Calculated properties

formula & symmetry & case & theory & calculated band gap [eV] & experiment \\
\hline
Sb₂S₂Se & R-3m & biaxially strained by -1.5% in the (0001) plane & HSE06+D3 & 1.03 & Sb2S2Se (alloy, Pnma): band gap 1.42 eV (film, optical transmission) \\
CN & Pnnm & biaxially strained by -3% in the (010) plane & WC & 4.16 & - \\
KNaAu₂Se₂ & Amm2 & - & LDA (VWN) & 1.50 & - \\
Ag₃PdCu₂Sn₂ & Amm2 & - & LDA & 0.00 & - \\